HfTa3C4 (No. 221); r²SCAN; bulk modulus 316 GPa
beta-elemental tin; r²SCAN; bulk modulus 54 GPa; vs lab value: bulk modulus = 53 GPa
β-gallium mononitride; r2SCAN+rVV10; bulk modulus 200 GPa; vs lab value: GaN (P63mc): bulk modulus = 202.4 GPa (experimental value quoted from Tsuchiya et al.)
AlB2-type MnB2 (P6/mmm); r²SCAN; bulk modulus 196 GPa; vs lab value: bulk modulus = 169.9 GPa (powder, X-ray diffraction in a diamond anvil cell)
zinc-blende ZnSe (F-43m); r2SCAN+rVV10; bulk modulus 68 GPa; vs lab value: bulk modulus = 62.4 GPa (zincblende)
Zr5CuBi3 (No. 193); r2SCAN+rVV10; bulk modulus 115 GPa
Cd4TeS3 (No. 215); r²SCAN; bulk modulus 54 GPa
MgBe2Te3 (No. 36); r²SCAN; bulk modulus 51 GPa